## MoReS₂Te₂ (P-6m2)
r2SCAN results
remark: doubtful: it includes the strain energy of another functional's geometry
E_f: -0.3 eV per atom

## ZrTiSi₄ (Amm2)
SCAN results
remark: doubtful: it includes the strain energy of another functional's geometry
E_f: -0.6 eV per atom

## InGa₂B₂P₅ (I-4m2)
PBEsol results
E_f: -0.1 eV per atom

## PtAs (P6₃/mmc)
PBEsol results
E_f: -0.3 eV per atom

## PtPdNi₂Si₄ (Pm)
SevenNet-0 (machine-learned potential) results
remark: doubtful: it relaxed to a cell whose proportions differ from the given one's by over 8%
E_f: -0.5 eV per atom

## HgZnSTe (R3m)
PET-MAD-S 1.6 (machine-learned potential) results
E_f: -0.5 eV per atom

## Sr₂HfNbO₆ (Pmmm)
LAK results
remark: doubtful: it includes the strain energy of another functional's geometry
E_f: -3.4 eV per atom

## InGaN₂ (P3m1)
revPBE results
E_f: -0.1 eV per atom

## YAl₃InN₅ (Imm2)
MACE-MPA-0 (machine-learned potential) results
E_f: -0.9 eV per atom

## TaCrN₂ (P-6)
PW91 results
E_f: -0.9 eV per atom

## Pd₃Si₂ (P-6m2)
PBEsol results
E_f: -0.4 eV per atom

## HAlO₂ (Cmc2₁)
revPBE results
remark: doubtful: it includes the strain energy of another functional's geometry
E_f: -2.1 eV per atom
experimental value: formation enthalpy -996.1 kJ/mol, or -2.581 eV/atom (calorimetry)

## EuGd2Se4 (I-42d)
PBE+U results
E_f: -2.2 eV per atom

## Mg3ZrHf2O9 (P4/mmm)
r2SCAN results
remark: doubtful: it includes the strain energy of another functional's geometry
E_f: -2.8 eV per atom

## MgSiN₂ (R3m)
PBE results
remark: doubtful: it includes the strain energy of another functional's geometry
E_f: -0.8 eV per atom

## Na₂SnO₂ (P2₁2₁2₁)
PBE+D3(BJ) results
remark: doubtful: it includes the strain energy of another functional's geometry
E_f: -1.5 eV per atom